Computed values

[r2SCAN+rVV10] Ge2As2Te5 in P-3m1: density ρ = 6.31 g/cm^3, ΔE vs. competing phases = 30 meV/atom, cohesive energy = 2.98 eV per atom; vs lab value: density = 6.3 g/cm³ (trigonal, X-ray density)
[r2SCAN] Mg3Ru2O7 in C2/m: heat of formation = -1.6 eV per atom
[r2SCAN] orthorhombic dibarium silicate: elongation of the Wulff polyhedron = 1.02, equilibrium crystal shape (ECS) flatness = 1.157, proportion of the equilibrium particle surface occupied by the dominant facet type = 24 %, surface energy weighted by Wulff facet area fractions = 0.79 J/m^2, formation energy at a particle size of 5 nm = -3.163 eV per atom, sphericity of the equilibrium crystal shape = 0.94
[HSE06] ZnAl2GeN4 in Pmn21: calculated energy band gap = 4.4 eV
[r2SCAN] NbNiB2 in Pnma: G = 188 GPa, E-modulus = 463 GPa
[r2SCAN] LiPt in P-6m2, (10-10) surface: γ_surf = 1.4 J/m^2
[r2SCAN] AgIn2 in Fm-3m: heat of formation = -0.1 eV per atom
[r2SCAN] (01-12)-oriented AlVO3 surface in R3c: γ_surf = 1.5 J/m^2
[r2SCAN] C54 TiGe2 in Fddd: G = 91 GPa, E-modulus = 219 GPa
[r2SCAN] (011)-oriented TaMnSi surface in P-62m: γ_surf = 2.6 J/m^2
[r2SCANh] Be15SnSe8S8 in Cm, no spin: heat of formation = -1.0 eV per atom
[r2SCAN+U] perovskite yttrium orthochromite: maximum local magnetic moment = 2.38 Bohr magnetons, magnetisation μ0M = 0.00 T, energy of the lowest non-ferromagnetic order relative to the ferromagnetic state = -25 meV per magnetic atom; vs lab value: ordered moment = 2.45 μB (for Cr, at 12 K, by neutron diffraction, on a powder)
[r2SCAN] (013)-oriented Gd4C2Cl5 surface in Immm: γ_surf = 0.4 J/m^2
[r2SCAN] LiMgPd2 in Fm-3m: G = 43 GPa, E-modulus = 113 GPa
[the study of a defect (r2SCAN, along one configuration coordinate)] Al17O21N3 in P1, Be on Al's site: defect electron-phonon coupling strength (Huang-Rhys S) = 21.2, room-temperature linewidth of the acceptor emission band = 0.82 eV
[r2SCAN+rVV10] TiSe3 in P21/m: total magnetic moment per atom = 0.0 μB/atom
[r2SCAN] Tl2SnSeS2 in C2/m: total magnetic moment per atom = 0.0 μB/atom
[HSE06] Sr2HoBiO6 in P21/c (remark: 4f levels left out): calculated energy band gap = 3.8 eV
[r2SCAN] TmCuGa in Pnma: heat of formation = -0.6 eV per atom
[r2SCAN] Ta3Hg2N in P4132: elongation of the Wulff polyhedron = 1, equilibrium crystal shape (ECS) flatness = 1, surface energy weighted by Wulff facet area fractions = 1.63 J/m^2, formation energy at a particle size of 5 nm = -0.032 eV per atom, sphericity of the equilibrium crystal shape = 0.95
[r2SCAN+rVV10] NiO in Fm-3m: volume per atom = 9 Å^3/atom; vs lab value: volume = 9.11 Å³/atom (diffraction)
[r2SCAN+rVV10] (100)-oriented Ca3Al2As4 surface in C2/c: γ_surf = 0.8 J/m^2
[r2SCAN+rVV10] AgAuI4 in C2/c: total magnetic moment per atom = 0.0 μB/atom
[the study of doping limits (r2SCAN, against HSE06's band edges)] aragonite-type lanthanum orthoborate: n-type pinning energy below the CBM = 1.23 eV